Q: What does vdW-DF-cx give for Ag5CuSn2 in Pmm2 (ε_biax = -1% in the (010) plane)?
A: The volume is 17.6 Å³ per atom.

Q: What does r²SCAN give for CoNiSi2 in Pmc2_1?
A: The volume is 11.7 Å³ per atom.

Q: What does PBEsol give for V3Mn3Sn2 in Pm?
A: The volume is 14.0 Å³ per atom.

Q: What does r²SCAN+rVV10 give for Pb3BrI5 in P3m1?
A: The volume is 41.3 Å³ per atom.

Q: What does PBE give for TiWAl in P-6m2 (at 7.5 GPa)?
A: The volume is 15.3 Å³ per atom.

Task: estimate the PET-OMat-S (machine-learned potential) result for MnVPSb in P3m1 (at 2 GPa).
Answer: volume 15.7 Å³ per atom

Q: What does PBEsol give for Ti3MoCN in Imm2 (uniaxial [010] strain of +1.5%)?
A: The volume is 12.6 Å³ per atom.

Q: What does PBEsol give for GeSi2N4 in Imma (ε_biax = +0.8% in the (001) plane)?
A: The volume is 8.9 Å³ per atom.

Task: estimate the PBEsol result for AlN in Fm-3m (at 10 GPa).
Answer: volume 8.0 Å³ per atom
As measured, AlN (P63mc) at ambient pressure has a volume of 10.43 Å³/atom (diffraction).

Q: What does PBE give for WAg in Cmmm?
A: The volume is 16.8 Å³ per atom.

Q: What does PET-MAD-S 1.6 (machine-learned potential) give for Zr2CN in P4/mmm (+1.5% uniaxial strain along [100])?
A: The volume is 12.7 Å³ per atom.

Q: What does PET-OMat-S (machine-learned potential) give for ZrTi3MoN5 in R3m?
A: The volume is 10.2 Å³ per atom.

Task: estimate the MACE-MPA-0 (machine-learned potential) result for HfZr3O8 in C222 (ε_biax = -1.5% in the (100) plane).
Answer: volume 14.6 Å³ per atom

Task: estimate the PBE result for NbWCN in P3m1.
Answer: volume 10.8 Å³ per atom

Task: estimate the PBE result for TaCr2 in Fd-3m.
Answer: volume 13.9 Å³ per atom
Experimentally, TaCr2 (P63/mmc) has a volume of 14.11 Å³/atom (diffraction).

Task: estimate the PET-OMAD-S+D3(BJ) (machine-learned potential) result for SbSeI in Pnma.
Answer: volume 28.1 Å³ per atom
Experiment gives it a volume of 31.15 Å³/atom (diffraction).

Q: What does PBE+D3(BJ) give for InGaSe2 in R3m?
A: The volume is 26.7 Å³ per atom.

Q: What does EAM (force field) give for CoCu in P63/mmc?
A: The volume is 11.4 Å³ per atom.

Task: estimate the PBEsol result for SrMn2As2 in P-3m1 (no spin).
Answer: volume 18.7 Å³ per atom

Task: estimate the PBEsol result for CsBiO3 in Pm-3m.
Answer: volume 16.3 Å³ per atom

Task: estimate the PBE result for Cd2Zn3O5 in Immm (at 4 GPa).
Answer: volume 11.8 Å³ per atom

Task: estimate the r²SCAN+rVV10 result for TiNb2TaC4 in P2/m (uniaxial [010] strain of +3.6%).
Answer: volume 11.1 Å³ per atom

Task: estimate the PET-OMat-S (machine-learned potential) result for PtPdGeSi in Pm (uniaxial [100] strain of +2.4%).
Answer: volume 16.1 Å³ per atom

Task: estimate the MACE-MPA-0 (machine-learned potential) result for Ga2AlPAs2 in P3m1 (ε_biax = +0.5% in the (0001) plane).
Answer: volume 22.7 Å³ per atom